With r2SCAN, we obtain for a (001) film of Cu2Al (approximately 8 Å in thickness, {0001}-oriented in the parent hexagonal frame, titanium in place of the outermost aluminum) a density of states within about 0.2 eV of the Fermi energy of 0.497 states/eV per atom.
With WC, we obtain for TiVSi in P4/nmm, #129 a density of states within about 0.4 eV of the Fermi energy of 0.605 states/eV per atom.
With r²SCAN0, we obtain for neutral O in an interstitial position in MnCr2Se4 in Fd-3m, #227 (28-atom simulation cell) a calculated max. energy gap near E_F of 1.786 eV, a calculated energy gap between occupied and unoccupied states of 1.786 eV, a total spin magnetic moment of the cell of 44 μ_B and a largest local spin magnetic moment μ_spin of 4.505 μ_B.
Calculations on Br substituting for O in 2H-BaNiO3 in P63/mmc (2.78% Br) with HSE06 yield a calculated max. energy gap near E_F of 1.363 eV, a calculated energy gap between occupied and unoccupied states of 0.860 eV, a total spin magnetic moment of the cell of 1 μ_B and a largest local spin magnetic moment μ_spin of 0.553 μ_B.
With PBEsol, we obtain for a vanadium dopant on an In site in CsCl-type PdIn (1 in every 16 substituted) (remark: doubtful) a total spin magnetic moment of the cell of 2.728 μ_B.
With r2SCAN, we obtain for a Mo dopant on a Zn site in ZnO (1 in every 18 substituted) (remark: doubtful) a total spin magnetic moment of the cell of 2 μ_B.
Calculations on a neutral Nb vacancy in VNbO4 in P-6m2, #187 (24-atom cell, μ_i = μ_i(pure element)) with rVV10 yield a defect formation energy of 5.56 eV.
Calculations on a Sr dopant on a La site in perovskite LaLuO3 (1 in every 8 substituted) with WC (remark: doubtful: it includes the strain energy of another functional's geometry) yield an energy of substitution of 3.10 eV.
In experiments on W (Im-3m), the band gap is 0 eV (a metal, no gap). With HSE06, we obtain for W a calculated energy band gap of 0.00 eV.
Calculations on the Cs2Zn2STe2 (110) surface in C2/m, #12 (8.2 Å thin film) with PBEsol+D3(BJ) (remark: doubtful: it includes the strain energy of another functional's geometry) yield a surface energy σ of 0.39 J m⁻².
Calculations on K2PbCr2O8 in R-3m, #166 with DD-r²SCANH yield a calculated max. energy gap near E_F of 4.775 eV and a calculated energy gap between occupied and unoccupied states of 4.775 eV.
With r2SCAN, we obtain for a neutral Ti vacancy (site 1 of 2) in HfTi2NbN4 in P4mm, #99 (32-atom cell, μ_i = μ_i(pure element)) (remark: doubtful) a defect formation energy of 2.59 eV.
Calculations on Ir2Ni in Immm with HISS yield a density of states within about 0.2 eV of the Fermi energy of 0.729 states/eV per atom and a Fermi-surface average of v_F of 5.155 10⁵ m/s.
With HSE06, we obtain for a (100) film of AuAg4In (approximately 13 Å thick, indexed in the ordered unit cell, with Cu on the outermost Ag sites) a calculated energy band gap of 0.00 eV.
Calculations on a Cl dopant on a S site in MgCdSTe in I212121, #24 (1 in every 8 substituted) with AM05 (remark: doubtful: it includes the strain energy of another functional's geometry) yield an energy of substitution of 0.55 eV.
Calculations on the TiV2Ru (110) surface in F-43m, #216 (6.4 Å thin film) with r²SCAN+SOC yield a surface energy σ of 2.69 J m⁻².
With r²SCAN+D3(BJ)-ATM, we obtain for a Sb dopant on a Se site (site 2 of 4) in WMoSSe2Te in P3m1, #156 (1 in every 12 substituted) (remark: doubtful) a total spin magnetic moment of the cell of 0.146 μ_B and a largest local spin magnetic moment μ_spin of 0.021 μ_B.
Calculations on KMnF3 in I4/mcm, #140 with PBEsol+DMFT yield a largest local d moment surviving at long times in the paramagnet of 4.910 μ_B and a maximum short-time (τ = 0) d-shell moment of 4.919 μ_B.
Calculations on Cd6Zn2S2AsSe5 in P3m1 (far pair) with r2SCAN (remark: doubtful) yield an energy change ΔE on forming the pair from isolated defects of 0.043 eV.
With HSE06, we obtain for LaZn2GaAl in Imm2, #44 a calculated energy band gap of 0.00 eV.
With PBEsol, we obtain for TiAg2Ga in P4/mmm an average volume per atom of 16.4 Å³ per atom.
With r2SCAN, we obtain for the Sr2MgRhO6 (100) surface in I4/m, #87 (8.3 Å thin film) (remark: not the ground state) a density of states within about 0.2 eV of the Fermi energy of 0.231 states/eV per atom, a spin polarisation in the vicinity of the Fermi level of -99.77 % and a largest local spin magnetic moment μ_spin of 1.099 μ_B.
Calculations on a neutral Zn vacancy (site 3 of 3) in La2AgZn4Ge3 in P-4m2, #115 (30-atom cell, μ_i = μ_i(pure element)) with PET-MAD-S 1.6 (machine-learned potential) yield a defect formation energy of 0.40 eV.
With AM05, we obtain for Ga2AlTe4 in I-42m, #121 an average volume per atom of 31.8 Å³ per atom.
Calculations on the CaAu3Sn3 (010) surface in P21/m, #11 (4.7 Å thin film) with r2SCAN yield a mean nearest-neighbor separation of 2.772 Å, a geometric slab thickness excluding atomic radii of 3.630 Å and a minimum interatomic distance of 2.725 Å.
Calculations on a C dopant on a N site (next to 1 Hf and 5 Zr) in HfZr3N2 in Amm2, #38 (1 in every 8 substituted) with r2SCAN yield an a of 3.302 Å, a b-axis length of 7.681 Å, a cell parameter along the c axis of 7.603 Å, a mean dopant-site bond length (CN = 6) of 2.286 Å and a lattice volume change on a per-atom basis of 0.762 %.
With PBEsol+U, we obtain for MgZnTi2O6 in R3, #146 a calculated energy band gap of 3.63 eV.
With rev-vdW-DF2, we obtain for a sheet of CuCN2 in Cmcm, #63 (2 monolayers) a calculated energy band gap of 0.00 eV.
With PET-OMAD-S (machine-learned potential), we obtain for a neutral Sc-on-Ag antisite in ScAgZn2 in Fm-3m, #225 (32-atom cell, μ_i = μ_i(pure element)) a defect formation energy of 0.26 eV.
Calculations on PdFe4Ni2 in P-1, #2 with HSE06 yield a density of states within about 0.4 eV of the Fermi energy of 0.379 states/eV per atom, a spin polarisation in the vicinity of the Fermi level of -44.67 % and a largest local spin magnetic moment μ_spin of 3.273 μ_B.
With LDA, we obtain for La3CuSiS7 in P63, #173 a calculated max. energy gap near E_F of 1.596 eV and a calculated energy gap between occupied and unoccupied states of 1.596 eV.
With r2SCAN, we obtain for CaRh2GaSi in I4mm, #107 a formation enthalpy of -0.93 eV/atom.